DFT results

Formula	Symmetry	System	Functional	Remark	Result	measured
FeCo₄Mn	P6/mmm, No. 191	-	PBEsol+SOC	doubtful	electronic density of states near the Fermi level (within about 0.2 eV) 1.023 states/eV per atom; maximum atom-resolved spin moment 2.818 μ_B; max. abs. orbital moment on a single atom 0.047 μ_B	-
CsKBr2	R-3m	at 3 GPa	HSE12	-	computed min. direct gap 6.208 eV	-
Cs₂MoOBr₅	I4mm, No. 107	-	HSE06	-	computed energy band gap 2.49 eV	-
IrCoCuAl	F-43m, No. 216	-	PBEsol	-	C12 194.6 GPa; C44 144.3 GPa; maximum atom-resolved spin moment 0.879 μ_B; Poisson's ratio from the Hill-averaged bulk and shear moduli 0.337	-
PdCuSb₂	P-3m1, No. 164	cell parameters taken from PdAuSb₂	PBEsol	-	computed energy band gap 0.00 eV	-
CdZn3Se2STe	Cm	-	Stillinger-Weber (force field)	-	polycrystalline transverse sound velocity 2.490 km s⁻¹; Debye temperature Θ_D from the average sound velocity 284.8 K	-
K₃HCl₂	P-3m1, No. 164	uniaxial [11-20] strain of +1.5%	PBEsol+D3(BJ)	-	computed min. direct gap 4.044 eV	-
NiAs-type AlP	P6₃/mmc, No. 194	under 2 GPa pressure	r2SCAN	-	a-axis lattice constant 3.576 Å; c 5.677 Å; crystallographic density D_x 3.061 g/cm³; average nearest-neighbour interatomic distance 2.506 Å	AlP (zincblende, F-43m) at ambient pressure: density 2.42 g/cm³ (298 K)
Sr2OS	R-3m	-	DD-RSH-CAM	-	computed energy band gap 4.26 eV	-
LiRbTe	F-43m, No. 216	-	r²SCAN+rVV10	-	average electron effective mass 0.29 m₀	-
Zr₂CN	Pmma, No. 51	-	LDA	-	computed energy band gap 0.00 eV	-
Mg2RuGa3	R-3m	-	SevenNet-l3i5 (machine-learned potential)	-	polycrystalline shear modulus in the Voigt-Reuss-Hill approximation 29.26 GPa; Young's modulus (Voigt–Reuss–Hill average) 79.94 GPa; C11 121.0 GPa; C12 74.12 GPa; C13 85.46 GPa; C33 188.6 GPa	-
HgSb₂	I4₁22, No. 98	-	PET-OMat-S (machine-learned potential)	-	mean atomic volume 33.9 Å³/atom	-
Sb	P4/mmm	-	r2SCAN	-	mean atomic volume 29.4 Å³/atom	Sb (R-3m): volume 30.14 Å³/atom (diffraction)
A15 V₃Sn	Pm-3n, No. 223	(001) plane strained biaxially by +0.5%	HSE06	-	computed energy band gap 0.00 eV	unstrained V3Sn (A15, Pm-3n): band gap 0 eV (a metal, no gap)
Hf₂ZrTi₃N₆	C2/m, No. 12	uniaxial [100] strain of -1.6%	r2SCAN	-	min. optical phonon freq. at Γ (imag. as negative) 91.47 1/cm	-